DFT results

Fe2P-type Pd<sub>2</sub>Ge | SevenNet-l3i5 (machine-learned potential) | atomic volume: 16 Å³ per atom
tetragonal BaPdSiGe2 (I4mm, No. 107), +1% equibiaxial strain in (100) | MACE-MPA-0 (machine-learned potential) | atomic volume: 22 Å³ per atom
CuIn<sub>3</sub>Sb<sub>2</sub>Te<sub>2</sub> (P-4m2), -2% strain applied along the [100] axis | PET-OMAD-S (machine-learned potential) | atomic volume: 32 Å³ per atom
YAlO3 (Pnma), -0.8% biaxial strain in the (001) plane | PET-MAD-S 1.6 (machine-learned potential) | atomic volume: 10 Å³ per atom; vs observed: unstrained YAlO3 (P63/mmc): volume = 12.34 Å³/atom (diffraction)
GaBiO4 (Cmmm) | DFT (LDA) | atomic volume: 12 Å³ per atom
Ag<sub>4</sub>Mg<sub>2</sub>InGa (P4/mmm) | DFT-PBEsol | atomic volume: 17 Å³ per atom
YMn2Sn2 (I4/mmm) | DFT-PBEsol (remark: not the ground state) | atomic volume: 20 Å³ per atom
HfNi<sub>2</sub>As<sub>2</sub> (P-3m1) | DFT-PBEsol | atomic volume: 16 Å³ per atom